* YNi4Sn [Cmmm]: PBEsol electronic density of states near the Fermi level (within about 0.4 eV) 0.801 states/eV per atom
* Zn5STe4 [R3m], +3.38% shear strain between [11-20] and [0001]: DD-r2SCANH calculated band-gap energy 1.7 eV
* rhombohedral La2OSeF2 [R-3m, #166]: PBEsol E_form -3.5 eV/atom
* RbInSe [Cmcm]: PET-MAD-S 1.6 (machine-learned potential) E_form -1.0 eV/atom
* rhombohedral Se4O9 [R-3, #148], -1% biaxial strain in the (0001) plane: MACE-MPA-0+D3(BJ) (machine-learned potential) lowest ω_opt(Γ) (< 0 if imaginary) 66.02 cm-1
* MgO, -1% uniaxial strain along [001]: optPBE-vdW calculated smallest valence-to-conduction band gap at the same k-point 4.771 eV [lab value: unstrained MgO (Fm-3m): band gap 7.7 eV (direct, optical)]
* monoclinic Sc2NbVO7 [Cm, #8]: r²SCAN (remark: doubtful: the cell and its end members may not have kept one structure) ΔE_mix vs. C2/m Sc2V2O7 and C2/m Sc2Nb2O7 -60.04 meV per atom
* hexagonal CaYB4 [P6/mmm, #191]: rev-vdW-DF2 electronic density of states near the Fermi level (within about 0.2 eV) 0.259 states/eV per atom
* GaAl6As5Sb2 [R3m]: HSE06 calculated smallest valence-to-conduction band gap at the same k-point 0.963 eV
* trigonal Ti5S2Se6Te2 [P3m1, #156], +2% biaxial strain in the (0001) plane: r2SCAN+rVV10 out-of-plane strain normal to (0001) -1.310 %
* HgCd4STe4 [R3m]: PBEsol E_form -0.4 eV/atom
* MgCd3S2Se2 [Fmm2]: r2SCAN+D4 cell volume per atom 26 Å3/atom
* tetragonal AlB2N3 [I-4m2, #119]: PBEsol (remark: without LO-TO splitting) highest phonon wavenumber at q = 0 (without LO–TO splitting) 1105 cm-1
* delta-GaSe: rVV10 cell volume per atom 26 Å3/atom [lab value: volume 24.41 Å³/atom (diffraction)]
* orthorhombic W2Ta [Cmcm, #63], on the lattice of W2Mo: r²SCAN average distance from each atom to its closest neighbor 2.698 Å, average distance from the Ta site to its 8 nearest neighbors 2.754 Å
* tetragonal AuMgCu2 [P4/mmm, #123]: HSE06 electronic density of states near the Fermi level (within about 0.2 eV) 0.240 states/eV per atom, average electron speed at the Fermi level 12.65 10⁵ m/s, Voigt–Reuss–Hill shear modulus 40.20 GPa, Young's modulus (Voigt–Reuss–Hill average) 106.7 GPa, elastic constant C11 135.4 GPa, elastic constant C12 94.55 GPa
* tetragonal Cd5S3Se2 [I-4m2, #119], -1% uniaxial strain along [001]: Stillinger-Weber (force field) (remark: without LO-TO splitting) highest phonon wavenumber at q = 0 (without LO–TO splitting) 381 cm-1
* tetragonal MgCd4Te5 [I-4m2, #119], -3% biaxial strain in the (001) plane, other dimensions held: r²SCAN (remark: without LO-TO splitting) highest phonon wavenumber at q = 0 (without LO–TO splitting) 291 cm-1
* tetragonal ZrHfO4 [I4_1/a, #88]: PBEsol E_form -3.6 eV/atom
* tetragonal NbCrC2 [P4/mmm, #123]: r2SCAN+rVV10 electronic density of states near the Fermi level (within about 0.4 eV) 0.325 states/eV per atom, spin polarization near EF 38.08 %, largest local magnetic moment (spin contribution) 2.386 μB, ΔE_mix vs. Fm-3m NbC and Fm-3m CrC 40.69 meV per atom
* tetragonal Mg5STe4 [I-4m2, #119]: PBEsol+D3(BJ) lowest ω_opt(Γ) (< 0 if imaginary) 36.99 cm-1
* AgCuGa4 [P4/mmm]: r²SCAN cell volume per atom 17 Å3/atom
* Li2LaInO4 [I-42m]: HSE06 lowest ω_opt(Γ) (< 0 if imaginary) 151.3 cm-1
* tetragonal ZnAlBS4 [I-4, #82]: B1WC calculated smallest valence-to-conduction band gap at the same k-point 4.064 eV
* rhombohedral La2SH4 [R-3m, #166]: LDA (remark: without LO-TO splitting) highest phonon wavenumber at q = 0 (without LO–TO splitting) 1146 cm-1
* PtPd2 [Cmcm], -4.5% uniaxial strain along [001], other dimensions held: rev-vdW-DF2 electronic density of states near the Fermi level (within about 0.2 eV) 1.812 states/eV per atom, E(ε) − E(0) 26.49 meV per atom, stress along the uniaxial loading direction (positive for tension) -13.48 GPa
* TiPd7 [Fm-3m], +3% biaxial strain in the (001) plane: HISS calculated band-gap energy 0.0 eV
* cubic SiF4 [I-43m, #217], at 2 GPa: rVV10 cell volume per atom 13 Å3/atom [lab value: SiF4 (I-43m) at ambient pressure: volume 15.83 Å³/atom (diffraction)]
* tetragonal Y2GeMoO8 [I-4, #82]: r²SCAN max. Γ phonon freq. (computed cell) 881.6 cm-1
* ZnCN2 [R-3m]: OFR2 cell volume per atom 11 Å3/atom [lab value: ZnCN2 (I-42d): volume 13.16 Å³/atom (293 K, diffraction)]
* tetragonal NdNiSi3 [I4mm, #107]: r²SCAN electronic density of states near the Fermi level (within about 0.2 eV) 0.994 states/eV per atom, spin polarization near EF 75.06 %, largest local magnetic moment (spin contribution) 3.240 μB
* PbSn4SeTe4 [I4mm]: HSE06 calculated smallest valence-to-conduction band gap at the same k-point 0.421 eV, harmonic average of the effective mass of holes over crystal directions 0.092 m₀